Task: estimate the r2SCAN result for C6H6Cl6FeO9Ru2 (P-1).
Answer: largest local magnetic moment (spin contribution) 3.504 μ_B

Task: estimate the N12 result for tetragonal Bi2MnSr (No. 119) (at a pressure of 6 GPa).
Answer: largest local magnetic moment (spin contribution) 3.213 μ_B
As measured, Bi2MnSr (I4/mmm) has an ordered moment of 3.75 μB (for Mn, at 10 K, by neutron diffraction, on a single crystal).

Task: estimate the HSE06 result for trigonal Mn3Si2Te6 (No. 163) (at a pressure of 6 GPa) (remark: not the ground state).
Answer: largest local magnetic moment (spin contribution) 4.050 μ_B
When Mn3Si2Te6 (P-31c) at ambient pressure is measured, the ordered moment is 4.2 μB (single crystal, for Mn, 4 K, single-crystal neutron diffraction).

Q: What does r2SCAN give for AgHoO2 (R-3m) (remark: not the ground state)?
A: The largest local magnetic moment (spin contribution) is 3.886 μ_B.

Q: What does r2SCAN give for monoclinic Co2Au2TeO6 (No. 12) (lattice fixed to that of Ag2Co2TeO6)?
A: The largest local magnetic moment (spin contribution) is 2.665 μ_B.

Q: What does M06-SX give for rhombohedral Mn2MgGeO6 (No. 146)?
A: The largest local magnetic moment (spin contribution) is 4.573 μ_B.

Task: estimate the r2SCAN result for cubic SnAg2Mn (No. 225) (lattice fixed to that of MnPd2Sn).
Answer: largest local magnetic moment (spin contribution) 4.042 μ_B

Q: What does HSE06 give for orthorhombic MnLaGe (No. 59) (↑↓↑↓ spin order)?
A: The largest local magnetic moment (spin contribution) is 3.903 μ_B.
Experiment gives MnLaGe (P4/nmm) an ordered moment of 3.58 μB (for Mn, 2 K, neutron powder diffraction).

Task: estimate the MVS result for tetragonal VNaCs2ClF5 (No. 107) (FM ordering).
Answer: largest local magnetic moment (spin contribution) 1.801 μ_B

Task: estimate the TASK result for monoclinic RuNa3F7 (No. 8).
Answer: largest local magnetic moment (spin contribution) 1.695 μ_B

Task: estimate the HSE06 result for rhombohedral FeBiO3 (No. 161) (remark: not the ground state).
Answer: largest local magnetic moment (spin contribution) 4.255 μ_B
As measured, it has an ordered moment of 3.8 μB (for Fe, approximate).

Q: What does AM05+U give for tetragonal NiBa2F6 (No. 139)?
A: The largest local magnetic moment (spin contribution) is 1.864 μ_B.
When NiBa2F6 (I4/mmm) is measured, the ordered moment is 1.9 μB (tetragonal, for Ni, 4.2 K).

Q: What does PBEsol give for tetragonal NiEuSi3 (No. 107)?
A: The largest local magnetic moment (spin contribution) is 6.417 μ_B.

Q: What does HSE06 give for monoclinic VNi2PO7 (No. 8) (120° magnetic spiral)?
A: The largest local magnetic moment (spin contribution) is 1.738 μ_B and the ΔE with respect to the FM-start solution is 0.037 meV per Ni atom.

Q: What does PBEsol give for monoclinic CuNa2F4 (No. 14)?
A: The largest local magnetic moment (spin contribution) is 0.705 μ_B.

Q: What does PBEsol give for orthorhombic Cu3BaO4 (No. 65) (+1.5% strain applied along the [001] axis) (remark: doubtful)?
A: The largest local magnetic moment (spin contribution) is 0.177 μ_B and the E(ε) − E(0) is 0.378 meV atom⁻¹.